Computed values

Mg3ZnS3Se (P3m1) by PBEsol (remark: without LO-TO splitting) => highest phonon wavenumber at q = 0 (without LO–TO splitting) 388 1/cm
rock-salt silver monochloride by r²SCAN (remark: without LO-TO splitting) => highest phonon wavenumber at q = 0 (without LO–TO splitting) 116 1/cm [experiment: highest zone-centre phonon = 105 cm⁻¹ (290 K, far-infrared reflection)]
Ga3BP3Sb (Amm2) by r²SCAN (remark: without LO-TO splitting) => highest phonon wavenumber at q = 0 (without LO–TO splitting) 605 1/cm
CaCu2SiP (I4mm) by HISS (remark: without LO-TO splitting) => highest phonon wavenumber at q = 0 (without LO–TO splitting) 468 1/cm
AuAsS2 (Pm), on the lattice of AuPS2 by BEEF-vdW (remark: without LO-TO splitting) => highest phonon wavenumber at q = 0 (without LO–TO splitting) 422 1/cm
ScTiPt4Al2 (P4/mmm) by PBEsol (remark: without LO-TO splitting) => highest phonon wavenumber at q = 0 (without LO–TO splitting) 306 1/cm
YPb2 (Cmcm), (100) biaxial strain, ε = -1.5% by r²SCAN (remark: without LO-TO splitting) => highest phonon wavenumber at q = 0 (without LO–TO splitting) 154 1/cm
LaAg2Al2 (I4/mmm), +2% uniaxial strain along [110] by r²SCAN (remark: without LO-TO splitting) => highest phonon wavenumber at q = 0 (without LO–TO splitting) 337 1/cm
HfRhNiCu (Pmmm) by PET-OMat-S (machine-learned potential) (remark: without LO-TO splitting) => highest phonon wavenumber at q = 0 (without LO–TO splitting) 230 1/cm
TiPtS3Se (P3m1), (0001) biaxial strain, ε = +1.6% by r²SCAN+D3(BJ) (remark: without LO-TO splitting) => highest phonon wavenumber at q = 0 (without LO–TO splitting) 345 1/cm
W2Al (P-3m1) by BEEF-vdW (remark: without LO-TO splitting) => highest phonon wavenumber at q = 0 (without LO–TO splitting) 305 1/cm
Ra3SrO4 (Cmmm) by r²SCAN (remark: without LO-TO splitting) => highest phonon wavenumber at q = 0 (without LO–TO splitting) 408 1/cm
NiCu2Sn2 (P-6m2), +2.4% shear strain between [1-100] and [0001] by r²SCAN (remark: without LO-TO splitting) => highest phonon wavenumber at q = 0 (without LO–TO splitting) 244 1/cm
zinc-blende mercury(II) telluride, +1% [111] uniaxial strain by PET-OMAD-S+D3(BJ) (machine-learned potential) (remark: without LO-TO splitting) => highest phonon wavenumber at q = 0 (without LO–TO splitting) 120 1/cm [experiment: HgTe (zinc blende, F-43m): highest zone-centre phonon = 116 cm⁻¹ (film, 1.5 K, resonant Raman scattering)]
Si3C (P-3m1), +3% [11-20] uniaxial strain, lateral dimensions fixed by MEAM (force field) (remark: without LO-TO splitting) => highest phonon wavenumber at q = 0 (without LO–TO splitting) 798 1/cm
BaYSe2F (P4/mmm), (001) biaxial strain, ε = -3% by r²SCAN+D3(BJ) (remark: without LO-TO splitting) => highest phonon wavenumber at q = 0 (without LO–TO splitting) 426 1/cm
Zr2Ir (I4/mcm), +1.5% [100]/[001] shear strain by r²SCAN (remark: without LO-TO splitting) => highest phonon wavenumber at q = 0 (without LO–TO splitting) 202 1/cm
WAg2Cu (P4/mmm) by EAM (force field) (remark: without LO-TO splitting) => highest phonon wavenumber at q = 0 (without LO–TO splitting) 193 1/cm
purple plague (gold dialuminide) (Fm-3m), (001) biaxial strain, ε = -1.2% by EAM (force field) (remark: without LO-TO splitting) => highest phonon wavenumber at q = 0 (without LO–TO splitting) 195 1/cm
In2GaAlTe4 (C2) by PET-MAD-S 1.6 (machine-learned potential) (remark: without LO-TO splitting) => highest phonon wavenumber at q = 0 (without LO–TO splitting) 317 1/cm
Pb3CdSTe3 (R3m) by PET-OMAD-S (machine-learned potential) (remark: without LO-TO splitting) => highest phonon wavenumber at q = 0 (without LO–TO splitting) 179 1/cm
vanadium trialuminide (VAl3) (Pm-3m), P = 12 GPa by HISS (remark: without LO-TO splitting) => highest phonon wavenumber at q = 0 (without LO–TO splitting) 437 1/cm
KAuS (Pnma) by HSE06 (remark: without LO-TO splitting) => highest phonon wavenumber at q = 0 (without LO–TO splitting) 336 1/cm
CaRuCoAs2 (I-4m2) by HSE06 (remark: doubtful: it relaxed to a cell whose proportions differ from the given one's by over 8%; without LO-TO splitting) => highest phonon wavenumber at q = 0 (without LO–TO splitting) 304 1/cm